Formula, Space group, System, Method, Result, lab value
Mo3CoB3, Cmcm, -, DFT (r2SCAN), net magnetic moment 0.00 μB/atom, -
MoSb2O6, Fmm2, -, r²SCAN+D4, formation energy -1.75 eV/atom, -
RbCrI3, Pnma, -, DFT (r2SCAN), volume 37.0 Å³/atom, RbCrI3 (C2): volume = 37.65 Å³/atom (diffraction)
Na2NiSe2, C2/m, -, DFT (r2SCAN), formation energy -0.86 eV/atom, -
Ti4FeB6, Cmmm, -, DFT (r2SCAN), density 5.01 g/cm³; energy above competing phases 11 meV/atom; cohesive energy 6.45 eV/atom; states at Fermi level 0.25 per eV per atom, -
YRhTe, F-43m, "species: Rh, start: crystal", DFT (r2SCAN), energy to give off solid Rh 0.37 eV per Rh atom; mass that the first step gives off as Rh 10.7 %, -
Ba2MgH6, P-3m1, -, hybrid DFT (HSE06), calculated least direct gap 3.98 eV; density 4.01 g/cm³; energy above competing phases -21 meV/atom, -
NaMoO3, R-3, -, DFT (r2SCAN), density 4.42 g/cm³; cohesive energy 5.12 eV/atom, -